{"compound": "tetragonal SrPd₂Be₂", "space_group": "I4/mmm, No. 139", "method": "PBEsol", "theoretical bandgap [eV]": 0.00}
{"compound": "cubic RbAlH₄", "space_group": "F4̄3m, No. 216", "method": "HSE06", "theoretical bandgap [eV]": 6.33}
{"compound": "trigonal Na₆(CN₂)₂ClF", "space_group": "P3̄m1, No. 164", "method": "HSE06", "theoretical bandgap [eV]": 3.79}
{"compound": "hexagonal La₂Tl₂I", "space_group": "P6₃/mmc, No. 194", "method": "r2SCAN+rVV10", "theoretical bandgap [eV]": 0.00}
{"compound": "Cu3Au-type ZrPt₃", "method": "r²SCAN", "theoretical bandgap [eV]": 0.00}
{"compound": "monoclinic Mn₃As₄", "space_group": "C2/m, No. 12", "method": "r²SCAN", "theoretical bandgap [eV]": 0.00}
{"compound": "Li4ICl3", "space_group": "Pm-3m", "method": "HSE06", "theoretical bandgap [eV]": 6.58}
{"compound": "trigonal LuTiNbO₆", "space_group": "P3, No. 143", "method": "DD-r2SCANH with spin-orbit coupling", "theoretical bandgap [eV]": 5.75}
{"compound": "tetragonal Zr₃Zn", "space_group": "P4/mmm, No. 123", "method": "r²SCAN", "theoretical bandgap [eV]": 0.00}
{"compound": "LuYS3", "space_group": "Cmcm", "method": "HSE06", "theoretical bandgap [eV]": 1.57}
{"compound": "monoclinic Li₃ClF₆", "space_group": "Cm, No. 8", "method": "HSE06", "theoretical bandgap [eV]": 5.79}
{"compound": "rhombohedral RbAsF₆", "space_group": "R3̄, No. 148", "method": "HSE06", "theoretical bandgap [eV]": 8.33}
{"compound": "RhSbSe", "space_group": "P213", "method": "HSE06", "theoretical bandgap [eV]": 1.21}
{"compound": "hexagonal KInO₂", "space_group": "P6₃/mmc, No. 194", "method": "an optimally tuned hybrid with spin-orbit coupling", "theoretical bandgap [eV]": 4.48}
{"compound": "AlS", "space_group": "Pnnm", "method": "r2SCAN+rVV10", "theoretical bandgap [eV]": 2.14}
{"compound": "tetragonal Rb₄Sr₂Sb₂O", "space_group": "I4/mmm, No. 139", "method": "r2SCAN+rVV10", "theoretical bandgap [eV]": 1.08}
{"compound": "SrCd3", "space_group": "P63/mmc", "method": "r²SCAN", "theoretical bandgap [eV]": 0.00}
{"compound": "cubic Cs₂SeCl₆", "space_group": "Fm3̄m, No. 225", "method": "HSE06", "theoretical bandgap [eV]": 3.28}
{"compound": "InSn2Cl5", "space_group": "I4/mcm", "method": "r²SCAN", "theoretical bandgap [eV]": 3.16}
{"compound": "TlBi", "space_group": "Pm-3m", "method": "r2SCAN+rVV10", "theoretical bandgap [eV]": 0.00}
{"compound": "rhombohedral RhF₃", "space_group": "R3̄c, No. 167", "method": "HSE06", "theoretical bandgap [eV]": 3.15}
{"compound": "tetragonal Yb₂MgF₆", "space_group": "I4/mmm, No. 139", "system": "spin polarisation off", "method": "r²SCAN", "theoretical bandgap [eV]": 0.15}
{"compound": "monoclinic Ag₂Al₂Te₃S", "space_group": "C2, No. 5", "method": "HSE06", "theoretical bandgap [eV]": 2.16}
{"compound": "orthorhombic In₂(NO₂)Cl₅", "space_group": "Amm2, No. 38", "system": "start: r²SCAN", "method": "GW (G₀W₀@r2SCAN)", "theoretical bandgap [eV]": 5.02}
{"compound": "triclinic Rb₄Ga₄SiBr₁₂", "space_group": "P1, No. 1", "method": "r2SCAN+rVV10", "theoretical bandgap [eV]": 3.51}
{"compound": "smirnite (Bi₂O₂(TeO₃))", "method": "HSE06", "theoretical bandgap [eV]": 3.22, "experiment": "band gap = 3.21 eV"}
{"compound": "hexagonal RaThN₂", "space_group": "P6₃/mmc, No. 194", "method": "HSE06", "theoretical bandgap [eV]": 1.23}
{"compound": "Pb2HfTiO6", "space_group": "I4mm", "method": "HSE06", "theoretical bandgap [eV]": 3.41}
{"compound": "monoclinic AuSbI₂Br₂", "space_group": "C2, No. 5", "method": "r²SCAN", "theoretical bandgap [eV]": 1.82}
{"compound": "rhombohedral TbAl₃(BO₃)₄", "space_group": "R32, No. 155", "method": "r²SCAN", "remark": "4f levels left out", "theoretical bandgap [eV]": 6.20}
{"compound": "orthorhombic Na₂SnF₆", "space_group": "Fddd, No. 70", "method": "r2SCAN+rVV10", "theoretical bandgap [eV]": 6.26}
{"compound": "orthorhombic ZrSnO₄", "space_group": "Cmmm, No. 65", "method": "HSE06", "theoretical bandgap [eV]": 3.89}